[DFT-PBEsol] NbPt2Al3 (Pmc21), (110) surface, 3.7 Å film: work function = 4.2 eV
[DFT-PBEsol] Ge3Si (R-3m), Bi substituting for Ge (site 2 of 3), under +1% of biaxial strain in the (0001) plane ({111} on the underlying cubic axes), 1 in 24: theoretical gap between filled and empty levels = 0.000 eV
[vdW-DF-cx] alpha-GeSe (Pnma), sheet, 3 layers: ionization energy = 4.6 eV; vs observed: GeSe (orthorhombic (GeS-type, Pnma)): ionisation energy 5.47 eV (photoemission)
[HSEsol] BiSbSe3, Mn replacing Bi (MnBi) in a sheet, 25% Mn (remark: doubtful): work function = 6.0 eV
[PET-MAD-S 1.6+D3(BJ) (machine-learned potential)] PbSe2Zn (R3m, rhombohedral), isolated sheet, 1 layer: formation energy = -0.5 eV/atom
[DFT-PBEsol] C2MoSi (R3m, rhombohedral), (11-20) slab, 6.2 Å film (remark: doubtful): density of states within about 0.2 eV of the Fermi level = 0.328 states/eV per atom
[DFT (LDA)] neighborite (F3MgNa), (001) slab, 8.0 Å film (remark: doubtful: it includes the strain energy of another functional's geometry): surface energy = 0.9 J/m2
[PBE0] Al2LaO6Y (R32, rhombohedral): theoretical band gap = 7.0 eV